BaCe2CoS5 (I4/mcm): theory against experiment

Volume. Calculations give 23.45 Å³/atom with DFT-r2SCAN. Experiment gives 23.47 Å³/atom (diffraction).